DFT results

When wurtzite MgTe (space group P63mc) is calculated with r2SCANh, the cell volume per atom is 33.6 Å3/atom. Experimentally, it has a volume of 32.42 Å³/atom (diffraction).

When OsSe2 (space group Pa-3) is calculated with DFT-LDA, the cell volume per atom is 17.1 Å3/atom. Experimentally, it has a volume of 17.52 Å³/atom (diffraction).

We ran hybrid DFT (HSE06) on monoclinic NiP2 (space group C2/c) and found that its cell volume per atom is 14.7 Å3/atom. In the lab, NiP2 (C2/c) shows a volume of 14.50 Å³/atom (diffraction).

When B2 TiCo (space group Pm-3m) is calculated with OFR2, the cell volume per atom is 13.1 Å3/atom.